Calculated properties

compound	symmetry	case	theory	remark	result	lab value
rhombohedral Y<sub>8</sub>Te<sub>3</sub> (yttrium telluride)	R-3m	under 2 GPa	PET-MAD-S 1.6 (machine-learned potential)	-	volume 31.0 A^3/atom	-
orthorhombic LaSO	Cmce	(010) biaxial strain, ε = -1.2%	PBEsol+D3(BJ)	doubtful	hole effective mass (harmonic mean over directions) 0.933 m_0	-
rhombohedral Ni-Cu-Sn compound Ni<sub>2</sub>CuSn<sub>4</sub>	R-3m	-	AM05	-	volume 18.5 A^3/atom	-
triclinic C<sub>12</sub>H<sub>10</sub>Cl<sub>2</sub>HgN<sub>2</sub>O<sub>4</sub>	P-1	-	r2SCAN+D3(BJ)	-	largest N–ligand distance in the first coordination shell 1.338 Å	-
HfZr3Mo2Si4	Amm2	-2% biaxial strain in the (001) plane	DFT-PBEsol	-	strain energy per atom 14.85 meV atom⁻¹; average in-plane stress (tensile positive) -7.391 GPa	-
cubic Cs<sub>2</sub>RbIrO<sub>6</sub> (cesium rubidium iridium oxide)	Fm-3m	-	DFT-PBEsol	-	E<sub>f</sub> -1.08 eV atom⁻¹	-
ZrCo2Sb2	P-3m1	at 1.5 GPa	PET-OMAD-S (machine-learned potential)	-	volume 17.7 A^3/atom	-
K3BSb2	C2/c	on the lattice of K3BAs2	DFT-r2SCAN	-	CBM effective mass 0.82 m_0	-
monoclinic Cu<sub>2</sub>Zn<sub>2</sub>F<sub>7</sub> (copper zinc fluoride)	C2/m	fixed Ag<sub>2</sub>Zn<sub>2</sub>F<sub>7</sub> cell	DFT-PBEsol	-	net magnetic moment μ 0.09 Bohr magnetons per atom	-
monoclinic NiSi<sub>2</sub>P<sub>3</sub>	Cm	-	DFT-PBEsol	-	DOS near E<sub>F</sub> (about ±0.4 eV) 0.306 states/eV per atom	-
monoclinic tetrathiafulvalene (C<sub>6</sub>H<sub>4</sub>S<sub>4</sub>)	-	(001) biaxial strain, ε = +1.5%	r2SCAN+D3(BJ)	doubtful	CBM effective mass 1.43 m_0	-
trigonal ordered CdS<sub>0.5</sub>Se<sub>0.25</sub>Te<sub>0.25</sub>	P3m1	-	DFT-PBEsol	-	second-order elastic constant C<sub>44</sub> 12.86 GPa; Hill-averaged Poisson ratio 0.370; polycrystalline P-wave velocity 3.668 km s⁻¹; polycrystalline transverse sound velocity 1.665 km s⁻¹; Debye temperature Θ<sub>D</sub> from the average sound velocity 184.9 K	-
rhombohedral PtPdGe<sub>2</sub>Si<sub>2</sub>	R-3m	-	MACE-MPA-0 (machine-learned potential)	-	bulk modulus 122 GPa	-
rhombohedral Mg<sub>2</sub>SrUO<sub>6</sub> (magnesium strontium uranium oxide)	R-3	-	DFT-PBEsol	-	bulk modulus 122 GPa	-
orthorhombic InB<sub>3</sub>N<sub>4</sub>	Amm2	-	B1WC	-	calculated minimum direct energy gap 2.039 eV	-
FeGa3	P42/mnm	-1.5% uniaxial strain along [100]	DFT-r2SCAN	-	CBM effective mass 0.92 m_0	-
CsCl-type CoSi	Pm-3m	no spin	DFT-PBEsol	-	DOS near E<sub>F</sub> (about ±0.4 eV) 0.911 states/eV per atom; E − E(FM start) 11.27 meV per Co atom	-
Ir3B2	Imma	-	DFT-r2SCAN	-	DOS near E<sub>F</sub> (about ±0.2 eV) 0.336 states/eV per atom	-
InTe (indium telluride)	-	2D sheet	HSE06@PBE	-	VBM depth below vacuum 5.76 eV	-
ZrTiO4	P-421m	+1% uniaxial strain along [001]	DFT-HSE06	doubtful	CBM effective mass 1.21 m_0	-
Ca3WO6	P21/c	at 4.5 GPa	DFT-HSE06	-	calculated minimum direct energy gap 4.978 eV	-
beta-acetonitrile (C<sub>2</sub>H<sub>3</sub>N)	-	under 4 GPa	evGW0@PBEsol	-	calculated band-gap energy 9.67 eV	-
monoclinic V-Zn-Cd-Sn compound VZnCd<sub>2</sub>Sn<sub>3</sub>	C2/m	-	DFT-PBEsol	not the ground state	calculated band-gap energy 0.00 eV	-
orthorhombic ordered ZnSn<sub>0.5</sub>Ge<sub>0.5</sub>As<sub>2</sub>	Fmm2	-	DFT-HSE06	-	calculated band-gap energy 0.45 eV	-
Ru4CoAu4	I4/mmm	-2.4% biaxial strain in the (100) plane	PET-OMat-S (machine-learned potential)	-	volume 15.2 A^3/atom	-
VInO3	P63/mmc	-	MACE-MPA-0 (machine-learned potential)	-	volume 12.7 A^3/atom	-
SbOI3	C2/m	-	r2SCAN+D3(BJ)	-	DOS near E<sub>F</sub> (about ±0.2 eV) 0.425 states/eV per atom	-
cubic TbPt4Au	F-43m	-	PET-OMat-S (machine-learned potential)	without LO-TO splitting	ω<sub>max</sub>(Γ) 241 1/cm	-
cubic Ag<sub>3</sub>AsO<sub>4</sub>	P-43n	under 6 GPa	DFT-r2SCAN	-	volume 13.7 A^3/atom	Ag3AsO4 (P-43n) at ambient pressure: volume = 14.31 Å³/atom (diffraction)
monoclinic In<sub>6</sub>NSb<sub>2</sub>PAs<sub>2</sub>	Cm	-	DFT-r2SCAN	-	calculated band-gap energy 0.00 eV	-
Pb6Se5Te	C2/m	at 2 GPa	DFT-PBEsol	-	volume 28.1 A^3/atom	-
trigonal CaPbTeO<sub>6</sub>	P312	fixed SrPbTeO<sub>6</sub> cell	r2SCAN+D3(BJ)	-	CBM effective mass 0.42 m_0	-